Calculated properties

According to PET-OMat-S (machine-learned potential), InGa7Sb8 in No. 216 has a compression modulus of 40 GPa.
According to MACE-MPA-0 (machine-learned potential), In3GaP3Bi in No. 8 has a polycrystalline shear modulus in the Voigt-Reuss-Hill approximation of 18.04 GPa, a polycrystalline Young's modulus (Hill) of 48.45 GPa, a Poisson's ratio νH in the Hill approximation of 0.343, an isotropic aggregate VP of 3.762 km s⁻¹, a transverse elastic wave velocity in the polycrystal of 1.841 km s⁻¹ and an elastic Debye temperature θD of 202.9 K.
According to MACE-MPA-0 (machine-learned potential), SrB2SiS6 in No. 1 has a lowest ω_opt(Γ) (< 0 if imaginary) of 70.50 cm-1.
According to PBEsol, hcp Ti has a compression modulus of 119 GPa. Experiment gives it a bulk modulus of 110 GPa (polycrystal, 99.0% Ti, annealed bar).
According to r2SCAN, GaSb ((111)-plane biaxial strain: +2.4%) (remark: without LO-TO splitting) has a highest-frequency Γ mode without LO–TO splitting of 219 cm-1. Experiment gives GaSb (F-43m) a highest zone-centre phonon of 226 cm⁻¹ (by Raman scattering, on a bulk sample).
At the PBEsol level, Ti4RhCu in No. 123 shows a density of states N(E) averaged over approximately EF ± 0.2 eV of 0.584 states/eV per atom, a polycrystalline shear modulus in the Voigt-Reuss-Hill approximation of 70.45 GPa, a polycrystalline Young's modulus (Hill) of 183.3 GPa, a C11 of 255.5 GPa, a C12 of 99.58 GPa and a C13 of 122.0 GPa.
At the r2SCAN level, SnS2 in No. 227 shows a cell length a of 10.44 angstrom, a ρ_calc of 4.274 g/cm^3, an average distance from each atom to its closest neighbor of 2.578 angstrom, a smallest first-neighbour distance of tin of 2.578 angstrom and a longest Sn–neighbour distance in the first coordination sphere of 2.578 angstrom. In experiments on SnS2 (hexagonal, P-3m1), the density is 4.5 g/cm³.
According to PBEsol, Si2CGe in No. 25 (-0.75% [010] uniaxial strain) (remark: doubtful: the k-mesh, or the interpolation on it, may be too coarse) has a cell length a of 3.377 angstrom, a length of lattice vector b of 3.543 angstrom, a c lattice constant of 5.124 angstrom, a smallest first-neighbour distance of germanium of 2.075 angstrom, a longest Ge–neighbour distance in the first coordination sphere of 2.334 angstrom and a mean strain normal to the load axis of 0.236 %.
At the PBE0+SOC level, Mg2Zn2S3Te in No. 38 (-1.2% [010] uniaxial strain) shows a theoretical band gap Eg of 2.6 eV.
At the r2SCAN level, Mg2SnSiN4 in No. 121 (P = 4 GPa) shows a lowest ω_opt(Γ) (< 0 if imaginary) of 211.1 cm-1, a one-third of the trace of the high-frequency dielectric tensor of 4.873, a mean long-wavelength refractive index of 2.208 and an extraordinary minus ordinary refractive index of -0.170.
According to optB88-vdW, K3NaN4Cl2 in No. 8 has a formation enthalpy of -1.0 eV per atom.
According to r2SCAN, MgSc2Sn in No. 123 has a C13 of 55.08 GPa, a C33 of 99.76 GPa, a C44 of 61.11 GPa, a Poisson's ratio νH in the Hill approximation of 0.245, an isotropic aggregate VP of 5.303 km s⁻¹ and a transverse elastic wave velocity in the polycrystal of 3.081 km s⁻¹.
At the HSE06 level, Y4CuZn2Al in No. 166 shows a density of states N(E) averaged over approximately EF ± 0.2 eV of 0.575 states/eV per atom.
According to mBEEF, ZrPdAg in I4mm has an atomic volume of 18 Å^3/atom.
According to BLYP, Cd3ZnS4 in No. 115 has an atomic volume of 26 Å^3/atom.
According to r2SCAN, Al3GaP2As2 in Amm2 (-1.6% uniaxial strain along [100]) has a theoretical minimum direct energy gap of 1.723 eV.
According to PBEsol, LiBaOH in P4/nmm has a formation enthalpy of -1.6 eV per atom.
At the PET-OMat-S (machine-learned potential) level, Zr3N2 in No. 166 shows an atomic volume of 15 Å^3/atom.
According to LAK, Pb2Sn2HgTe5 in No. 8 has an average electron effective mass of 0.10 m_0.
At the WC level, Ba2LaNbO6 in R-3 (+1.6% biaxial strain in the (0001) plane, other dimensions held) shows a theoretical minimum direct energy gap of 3.167 eV.
At the r2SCANh level, Hg3Mg2Se5 in R3m shows a theoretical band gap Eg of 0.6 eV.
According to PBEsol, Pb5Ge2S5Se2 in No. 160 (remark: without LO-TO splitting) has a highest-frequency Γ mode without LO–TO splitting of 239 cm-1.
At the PBEsol level, SnPbZn2SeTe3 in No. 6 shows an atomic volume of 30 Å^3/atom.
At the HSE06 level, Ti3Co in No. 71 (shear strain of +4.5% between the [100] and [001] directions) shows a density of states N(E) averaged over approximately EF ± 0.2 eV of 0.764 states/eV per atom, an average electron speed at the Fermi level of 3.330 10⁵ m/s, a strain-induced change in total energy of 6.731 meV atom⁻¹ and a τ_shear of 3.242 GPa.